## CuPt₂AgAl₄ (No. 47)
GGA-PBEsol results
density of states N(E) averaged over approximately EF ± 0.2 eV: 0.263 states/eV per atom

## hexagonal Li₃Sb, +3.6% (0001) biaxial strain, out-of-plane dimension fixed
PET-MAD-S 1.6 (machine-learned potential) results
E_strained − E_unstrained: 12.95 meV per atom
avg. in-plane stress (+ = tension): 2.698 GPa

## CoPtTi2Si4 (Pm)
r²SCAN results
cell volume per atom: 14 Å³/atom

## ordered ZnSn₀.₅Ge₀.₅O₃ (No. 146)
HSE06@PBE results
calculated band gap: 3.3 eV

## CdAs₂ (No. 98), +2% equibiaxial strain in (110)
r²SCAN results
strong-absorption edge at α = 10 × 10⁴ cm⁻¹: 1.762 eV
reflectance R at λ = 589 nm: 43.71 %
589 nm refractive index: 4.654
k (589 nm): 1.051
193 nm refractive index: 1.229
k (193 nm): 2.196

## Heusler TaCo₂Al, -2% equibiaxial strain in (110)
r²SCAN results
density of states N(E) averaged over approximately EF ± 0.2 eV: 0.201 states/eV per atom
mean Fermi velocity ⟨vF⟩: 4.817 10⁵ m/s
spin polarization near EF: 100 %
largest local spin magnetic moment μ_spin: 1.135 Bohr magnetons
experimental value: unstrained TaCo2Al (Fm-3m): ordered moment = 0.75 μB (for Co)

## Ni4SiGe (Pmn21)
r²SCAN results
formation energy per atom: -0.4 eV per atom

## Pd₈Sn₃ (No. 12)
GGA-PBEsol results
cell volume per atom: 16 Å³/atom

## chalcopyrite ZnGeP2 (I-42d), -1% biaxial strain in the (110) plane
r²SCAN results
harmonic mean of the directional hole effective masses: 0.228 m_0
E_strained − E_unstrained: 2.466 meV per atom
avg. in-plane stress (+ = tension): -1.945 GPa
experimental value: unstrained ZnGeP2 (I-42d): hole mass = 0.5 m_e (260 to 430 K, transport)

## LiHfIrSn (No. 216)
LDA results
cell volume per atom: 16 Å³/atom

## Ta2Mn3Al (P4/mmm)
r²SCAN results
net spin moment: 0.9 Bohr magnetons per atom

## KAc₂OsSe₆ (No. 225)
SevenNet-0 (machine-learned potential) results
formation energy per atom: -0.8 eV per atom

## Ga₂Al₄N₅P (No. 156)
r²SCAN results
formation energy per atom: -1.0 eV per atom

## Nb₃Co₄Ag (No. 156)
GGA-PBEsol results
formation energy per atom: 0.3 eV per atom

## Y₄PdAu₂Zn (No. 166)
vdW-DF-cx results
density of states N(E) averaged over approximately EF ± 0.2 eV: 0.593 states/eV per atom

## ordered Ba₀.₅Ca₁.₅Rh₃Cu (No. 160)
r2SCAN+rVV10 results
formation energy per atom: -0.3 eV per atom

## Cu₂BiAlSe₄ (No. 121)
GGA-PBEsol results
median optical transition energy: 3.170 eV

## ordered InP₀.₈₇₅As₀.₁₂₅ (No. 42)
MGGAC results
harmonic mean of the directional hole effective masses: 0.230 m_0

## Nd₂Ru₂Al₂C (No. 12)
PET-OMat-S (machine-learned potential) results
remark: without LO-TO splitting
highest phonon wavenumber at q = 0 (without LO–TO splitting): 836 cm⁻¹

## C₁₂H₇NO₃ (No. 2), 1 GPa
HSE06+D3 results
cell volume per atom: 9 Å³/atom
experimental value: C12H7NO3 (P-1) at ambient pressure: volume = 10.20 Å³/atom (293 K, diffraction)

## HgMg2S2Te (P3m1), -0.5% uniaxial strain along [0001]
r²SCAN results
E_strained − E_unstrained: 0.138 meV per atom
longitudinal stress in uniaxial tension (+) or compression (−): -0.309 GPa

## Ga₃NAs₂ (No. 119), +1.6% equibiaxial strain in (001)
MS2 results
calculated band gap: 0.0 eV

## BiGaO₂S (No. 99)
GGA-PBEsol results
lowest q = 0 optical phonon frequency ν_opt (minus sign if imaginary): 110.5 cm⁻¹
average high-frequency dielectric constant: 7.219
isotropically averaged refractive index n(λ → ∞): 2.687
Δn (ne − no): -0.316

## RuCuAl₃ (No. 107)
GGA-PBEsol results
cell volume per atom: 14 Å³/atom